DFT results

Compound, Space group, Method, Result, experiment
CuCo3SnSe5, P-4m2, r2SCAN meta-GGA, maximum atomic magnetic moment μ_max 2.26 Bohr magnetons; magnetisation μ0M 0.00 T; magnitude of the spin polarisation of the Fermi-level density of states 0.0 %; energy change from FM to the most stable non-FM ordering -148 meV per magnetic atom, -
Mn₂La₂O₃Se₂, I4/mmm, r2SCAN meta-GGA, maximum atomic magnetic moment μ_max 3.92 Bohr magnetons; magnetisation μ0M 0.00 T; energy change from FM to the most stable non-FM ordering -172 meV per magnetic atom, "ordered moment 4.223 μB (for Mn, 12 K, time-of-flight neutron powder diffraction)"